Q: What does r2SCANh give for Cu2ZnSnSe4 (space group I-42m)?
A: The unit cell dimension a is 5.678 Å and the c-axis length is 11.429 Å.
In experiments on Cu2ZnSnSe4 (I-42m), a = 5.696, c = 11.385 Å.

Task: estimate the r²SCAN result for alpha-gallium trifluoride.
Answer: unit cell dimension a 4.949 Å and c-axis length 13.127 Å
In experiments on it, a = 5.012, c = 12.99 Å (293 K, diffraction).

Task: estimate the PBE result for Pd<sub>3</sub>Lu (space group Pm-3m).
Answer: unit cell dimension a 4.091 Å
Experiment gives it a = 4.029 Å (diffraction).

Task: estimate the vdW-DF-cx result for L21 VRu<sub>2</sub>Ge.
Answer: unit cell dimension a 5.963 Å

Task: estimate the HSE06 result for potassium thioantimonate (space group Cmc2<sub>1</sub>).
Answer: unit cell dimension a 10.835 Å, b 11.482 Å and c-axis length 7.774 Å
In the lab, it shows a = 10.731, b = 11.279, c = 7.709 Å (powder, 295 K, synchrotron X-ray diffraction, on the paper's own axes).

Q: What does LDA give for cubic perovskite rubidium cobalt fluoride?
A: The unit cell dimension a is 3.997 Å.
When it is measured, a = 4.141 Å.

Q: What does revTPSS give for o-terbium manganite?
A: The unit cell dimension a is 5.864 Å, the b is 7.359 Å and the c-axis length is 5.243 Å.
In experiments on it, a = 5.293, b = 5.838, c = 7.402 Å (orthorhombic perovskite, Pbnm setting, on the paper's own axes).

Q: What does BEEF-vdW give for Co<sub>3</sub>YB<sub>2</sub> (space group P6/mmm)?
A: The unit cell dimension a is 5.014 Å and the c-axis length is 3.029 Å.
When it is measured, a = 5.042 Å (298 K).

Task: estimate the HSE06+D3 result for Mo<sub>3</sub>Ni<sub>2</sub>O<sub>8</sub> (space group P6<sub>3</sub>mc) (remark: D3 may have made this false).
Answer: unit cell dimension a 5.675 Å and c-axis length 9.859 Å
When it is measured, a = 5.747, c = 9.863 Å (15 K, neutron powder diffraction).

Task: estimate the vdW-DF-cx result for hexagonal GaPtMn.
Answer: unit cell dimension a 4.305 Å and c-axis length 5.427 Å
In experiments on it, a = 4.328, c = 5.576 Å (diffraction).

Task: estimate the BEEF-vdW result for MgCr2O4 (space group Fd-3m).
Answer: unit cell dimension a 8.436 Å
When it is measured, a = 8.305 Å (spinel).

Q: What does revPBE+D3 give for M-type hexaferrite PbFe<sub>12</sub>O<sub>19</sub> (remark: D3 may have made this false)?
A: The unit cell dimension a is 5.870 Å and the c-axis length is 23.126 Å.
In the lab, it shows a = 5.88, c = 23.02 Å (β, hexagonal).

Task: estimate the revPBE result for tetragonal sodium thiophosphate (space group P-42<sub>1</sub>c).
Answer: unit cell dimension a 7.151 Å and c-axis length 7.306 Å
Experimentally, it has a = 6.952, c = 7.076 Å (tetragonal).

Task: estimate the revPBE result for Pb<sub>3</sub>Sc<sub>5</sub> (space group P6<sub>3</sub>/mcm).
Answer: unit cell dimension a 8.623 Å and c-axis length 6.252 Å
When it is measured, a = 8.467, c = 6.158 Å (diffraction).

Q: What does optB88-vdW give for B2 IrZr?
A: The unit cell dimension a is 3.304 Å.
Experimentally, it has a = 3.318 Å (B2).

Q: What does rVV10 give for silicon pyrophosphate (space group Pa-3)?
A: The unit cell dimension a is 7.713 Å.
Measurements on SiP2O7 (Pa-3) find a = 7.48 Å (K6_1 type).